Computed values

- Li5La2Y in P4/mmm: r²SCAN largest atomic magnetic moment 0.52 μ_B, magnetisation μ_0M 0.09 T, magnitude of the spin polarization at the Fermi level 4 %, energy of the lowest non-ferromagnetic order relative to the ferromagnetic state 2.3 meV per magnetic atom
- TaVH4 in P3m1: r²SCAN largest atomic magnetic moment 0.79 μ_B, magnetisation μ_0M 0.00 T, magnitude of the spin polarization at the Fermi level 0.0 %, energy of the lowest non-ferromagnetic order relative to the ferromagnetic state -15 meV per magnetic atom
- MnAl2Te4 in I-4: r²SCAN+rVV10 largest atomic magnetic moment 4.38 μ_B, magnetisation μ_0M 0.00 T, energy of the lowest non-ferromagnetic order relative to the ferromagnetic state -5 meV per magnetic atom
- titanium monotelluride in P63/mmc: r²SCAN largest atomic magnetic moment 1.33 μ_B, magnetisation μ_0M 0.00 T, magnitude of the spin polarization at the Fermi level 0.0 %
- LiCuF4 in Cmmm: HSE largest atomic magnetic moment 1.29 μ_B, magnetisation μ_0M 0.00 T, energy of the lowest non-ferromagnetic order relative to the ferromagnetic state -4 meV per magnetic atom
- D019 MoCo3: r²SCAN largest atomic magnetic moment 1.27 μ_B, magnetisation μ_0M 0.00 T, magnitude of the spin polarization at the Fermi level 0.0 %, energy of the lowest non-ferromagnetic order relative to the ferromagnetic state -39 meV per magnetic atom
- FeF2 in Pbca: r²SCAN+U largest atomic magnetic moment 3.47 μ_B, magnetisation μ_0M 0.00 T, energy of the lowest non-ferromagnetic order relative to the ferromagnetic state -15 meV per magnetic atom; vs expt.: FeF2 (amorphous): saturation moment per atom 1.3 μB (film, approximate; saturated at high field, below 21 K, magnetization); FeF2 (rutile, P42/mnm): ordered moment 3.93 μB (single crystal, for Fe, high-energy nonresonant magnetic x-ray diffraction)
- Ti2Mo in P-3m1: r²SCAN largest atomic magnetic moment 0.37 μ_B, magnetisation μ_0M 0.00 T, magnitude of the spin polarization at the Fermi level 0.0 %, energy of the lowest non-ferromagnetic order relative to the ferromagnetic state -6 meV per magnetic atom
- HfCrAl6 in Cmmm: GGA-PBE largest atomic magnetic moment 1.46 μ_B, magnetisation μ_0M 0.10 T, magnitude of the spin polarization at the Fermi level 14 %, energy of the lowest non-ferromagnetic order relative to the ferromagnetic state 4 meV per magnetic atom
- Li7BaZn4 in P-3m1: r²SCAN largest atomic magnetic moment 0.17 μ_B, magnetisation μ_0M 0.02 T, magnitude of the spin polarization at the Fermi level 13 %, energy of the lowest non-ferromagnetic order relative to the ferromagnetic state 46.8 meV per magnetic atom
- potassium hexachlorotungstate(IV) in I4/mmm: r²SCAN+rVV10 largest atomic magnetic moment 1.16 μ_B, magnetisation μ_0M 0.00 T, energy of the lowest non-ferromagnetic order relative to the ferromagnetic state -15 meV per magnetic atom
- LiMnBr4 in P21/c: r²SCAN+U largest atomic magnetic moment 4.06 μ_B, magnetisation μ_0M 0.30 T, energy of the lowest non-ferromagnetic order relative to the ferromagnetic state 8 meV per magnetic atom
- Rb2KFeF6 in Fm-3m: r²SCAN+U (remark: the magnetic order is undecided) largest atomic magnetic moment 4.09 μ_B, magnetisation μ_0M 0.33 T, energy of the lowest non-ferromagnetic order relative to the ferromagnetic state 0.0 meV per magnetic atom
- CeYbN2 in R-3m: r²SCAN largest atomic magnetic moment 0.52 μ_B, magnetisation μ_0M 0.02 T, magnitude of the spin polarization at the Fermi level 89 %, energy of the lowest non-ferromagnetic order relative to the ferromagnetic state -15 meV per magnetic atom
- Zr3Fe8Sn in P-4m2: r²SCAN largest atomic magnetic moment 2.57 μ_B, magnetisation μ_0M 1.04 T, magnitude of the spin polarization at the Fermi level 2 %, energy of the lowest non-ferromagnetic order relative to the ferromagnetic state 111 meV per magnetic atom
- lanthanum monochloride in R-3m: r²SCAN+rVV10 (remark: the magnetic order is undecided) largest atomic magnetic moment 0.27 μ_B, magnetisation μ_0M 0.16 T, magnitude of the spin polarization at the Fermi level 63 %, energy of the lowest non-ferromagnetic order relative to the ferromagnetic state 0.0 meV per magnetic atom